Simulation summary

Ta4CoNi (Cccm) by HSE06 => calculated Eg 0.0 eV
tetragonal Ba2Nb5O9 (No. 123), ε_biax = +2% in the (001) plane by r2SCAN => calculated Eg 0.0 eV
stishovite (SiO2) (P42/mnm) by evGW0@r²SCAN => calculated Eg 8.8 eV [measured: optical gap 8.75 eV (single crystal, 290 K, optical absorption threshold)]
monoclinic Ca2ZnSb2 (No. 12) by HSE06 => calculated Eg 0.2 eV